Simulation summary

PBE+D3(BJ) gives Mo2S3Te (space group Imm2, No. 44) a cell volume per atom of 19.2 Å^3/atom. LDA predicts that Ga5N2As3 (space group Imm2, No. 44) (at 3 GPa) has a cell volume per atom of 16.7 Å^3/atom. PBE gives NbGaO4 (space group Cmmm, No. 65) ((001) biaxial strain, ε = +0.5%) a cell volume per atom of 11.4 Å^3/atom. In experiments on unstrained NbGaO4 (C2), the volume is 12.59 Å³/atom (diffraction). PBEsol gives L12 Co3W a cell volume per atom of 11.2 Å^3/atom. Experiment gives Co3W (P63/mmc) a volume of 11.69 Å³/atom (diffraction). PET-OMAD-S (machine-learned potential) gives GaCuAg (space group I4mm, No. 107) a cell volume per atom of 14.4 Å^3/atom. vdW-DF-cx predicts that 2H-SnS2 ((0001) biaxial strain, ε = +0.5%) has a cell volume per atom of 22.8 Å^3/atom. SevenNet-0+D3(BJ) (machine-learned potential) predicts that Pb2SnSiO8 (space group Cmm2, No. 35) has a cell volume per atom of 12.0 Å^3/atom. PBE predicts that CoPtFeMn (space group Pmmm, No. 47) ((100) biaxial strain, ε = -1%) has a cell volume per atom of 12.5 Å^3/atom. EAM (force field) gives 4H-Ag a cell volume per atom of 17.1 Å^3/atom. Experiment gives it a volume of 18.04 Å³/atom (diffraction). revPBE gives PbMgSSe (space group R3m, No. 160) a cell volume per atom of 24.4 Å^3/atom. BLYP gives AlIn5Sb6 (space group Cm, No. 8) a cell volume per atom of 38.1 Å^3/atom. Tersoff (force field) predicts that GeSi5 (space group Pm) has a cell volume per atom of 20.4 Å^3/atom. PBE gives HgZnSSe (space group R3m) (at 4 GPa) a cell volume per atom of 23.5 Å^3/atom. PBEsol gives LiMnO2 (space group Pmmn) (+0.5% biaxial strain in the (010) plane) a cell volume per atom of 9.0 Å^3/atom. In the lab, unstrained LiMnO2 (Pmmn) shows a volume of 9.17 Å³/atom (diffraction). PBE gives rock-salt SrO (space group Fm-3m, No. 225) (at 2 GPa) a cell volume per atom of 17.1 Å^3/atom. In experiments on SrO (Fm-3m) at ambient pressure, the volume is 14.99 Å³/atom (diffraction). r2SCAN+D4 predicts that Sb2S3 (space group R-3m, No. 166) has a cell volume per atom of 24.4 Å^3/atom. Measurements on Sb2S3 (Pnma) find a volume of 24.36 Å³/atom (diffraction). PBE predicts that HfNiF6 (space group Fm-3m, No. 225) has a cell volume per atom of 16.3 Å^3/atom. CHGNet 0.3.0+D3(BJ) (machine-learned potential) predicts that ZrPbO3 (space group Amm2, No. 38) ((001) biaxial strain, ε = +0.8%) has a cell volume per atom of 15.1 Å^3/atom. In the lab, unstrained ZrPbO3 (Amm2) shows a volume of 14.36 Å³/atom (diffraction). r2SCAN gives Ga6PAs5 (space group Cm, No. 8) a cell volume per atom of 22.3 Å^3/atom. PBE gives Zn3CdO4 (space group P3m1, No. 156) a cell volume per atom of 13.4 Å^3/atom. PET-MAD-S 1.6 (machine-learned potential) gives α-Sc a cell volume per atom of 25.2 Å^3/atom. Measurements on it find a volume of 24.97 Å³/atom (diffraction). PW91 predicts that CdS (space group P63mc, No. 186) has a cell volume per atom of 26.3 Å^3/atom. Experiment gives CdS (F-43m) a volume of 24.81 Å³/atom (diffraction). PBEsol gives Ta2TiVC4 (space group P2/m) (+2% biaxial strain in the (001) plane) a cell volume per atom of 10.4 Å^3/atom. revTPSS gives Ni a cell volume per atom of 10.4 Å^3/atom. Experimentally, Ni (Fm-3m) has a volume of 10.94 Å³/atom (293 K, diffraction).